- C15 YRh2: BEEF-vdW heat of formation -0.74 eV per atom; vs measured: formation enthalpy = -196.2 kJ/mol (powder, direct synthesis calorimetry at 1473 K)
- spinel MgCr2O4: DFT-PBEsol heat of formation -2.24 eV per atom; vs measured: formation enthalpy = -1783.6 kJ/mol (picrochromite, 298.15 K)
- orthorhombic BiNbO4 (space group Pnna, orthorhombic): DFT-PBEsol heat of formation -2.17 eV per atom
- orthorhombic TlHgCl3 (space group Pnma, orthorhombic): DFT-r2SCAN heat of formation -0.98 eV per atom
- rhombohedral Ag5IO6 (space group R-3c, rhombohedral): HSE06+D3 heat of formation -0.14 eV per atom
- Tl3PS4 (space group Pnma): DFT-PBE heat of formation -0.43 eV per atom
- orthorhombic Ba4B11O20F (space group Cmc2_1, orthorhombic): SCAN heat of formation -2.93 eV per atom
- B2 ScCu (space group Pm-3m, cubic): PET-OMat (a learned potential that was trained on PBE), at its own relaxed structure and not DFT's heat of formation -0.28 eV per atom
- KH3Se2O6 (space group Pbcn): vdW-DF-cx heat of formation -1.08 eV per atom; vs measured: formation enthalpy = -1329.1 kJ/mol (polycrystal, 298.15 K, solution calorimetry)
- wurtzite-stannite Cu2ZnSiS4: DFT-HSE06 heat of formation -0.70 eV per atom
- ThSi (space group Pnma): MACE-MPA-0 (a learned potential that was trained on PBE), at its own relaxed structure and not DFT's heat of formation -0.71 eV per atom; vs measured: formation enthalpy = -126 kJ/mol (298 K)
- B33 HfPt (space group Cmcm): DFT-HSE06 heat of formation -1.28 eV per atom; vs measured: formation enthalpy = -226 kJ/mol (experimental value quoted from Gachon et al.)
- Tb3Fe5O12 garnet: MS2 heat of formation -2.28 eV per atom
- orthorhombic GdScS3 (space group Pnma, orthorhombic): HSEsol heat of formation -2.27 eV per atom
- orthorhombic FeSi2 (space group Cmce, orthorhombic): AM05 heat of formation -0.59 eV per atom; vs measured: formation enthalpy = -81.6 kJ/mol (298 K)
- cubic ScF3: rVV10 heat of formation -4.09 eV per atom; vs measured: formation enthalpy = -396 kcal/mol (298 K)
- Bi12TiO20 (space group I23): optB88-vdW heat of formation -1.56 eV per atom
- CsCl-type TmAu (space group Pm-3m): SCAN heat of formation -1.13 eV per atom
- monoclinic TaPt3 (space group P2_1/m, monoclinic): r²SCAN+rVV10, corrected for spin-orbit coupling heat of formation -0.76 eV per atom
- monoclinic Ba2ZnV2O8 (space group P2_1/c, monoclinic): DFT-PBEsol heat of formation -2.66 eV per atom
- tetragonal Fe2B (space group I4/mcm, tetragonal): RPBE heat of formation -0.29 eV per atom; vs measured: formation enthalpy = -17 kcal/mol (298 K)
- tetragonal HgF (space group I4/mmm, tetragonal): PET-OMat (a learned potential that was trained on PBE), at its own relaxed structure and not DFT's heat of formation -1.18 eV per atom; vs measured: formation enthalpy = -485 kJ/mol for Hg2F2 (298 K)
- MAX-phase Ti2AlN: vdW-DF2 heat of formation -1.12 eV per atom
- orthorhombic OsB2 (space group Pmmn): revPBE heat of formation -0.21 eV per atom
- monoclinic Cu2GeS3 (space group Cc): HSEsol heat of formation -0.46 eV per atom; vs measured: formation enthalpy = -226 kJ/mol, or -0.39 eV/atom (298 K, EMF)
- α-Li2O: HSE06+D3 heat of formation -2.07 eV per atom; vs measured: formation enthalpy = -142.4 kcal/mol (fluorite type, 298 K)
- pyrochlore AgSbO3: DFT-r2SCAN heat of formation -1.14 eV per atom
- monoclinic CoP2 (space group P2_1/c, monoclinic): BLYP heat of formation -0.40 eV per atom
- Heusler Co2MnSi (space group Fm-3m, cubic): HSEsol heat of formation -0.43 eV per atom; vs measured: formation enthalpy = -169.6 kJ/mol (powder, 298 K, high-temperature direct synthesis calorimetry)
- CePt (space group Cmcm): HSEsol heat of formation -1.27 eV per atom; vs measured: formation enthalpy = -207.6 kJ/mol, or -1.076 eV/atom (298 K, high temperature calorimetry)
- K2AgIn3Se6 (space group C2/c): r²SCAN+D4 heat of formation -0.91 eV per atom
- zircon-type EuVO4: HSE06+D3 heat of formation -2.87 eV per atom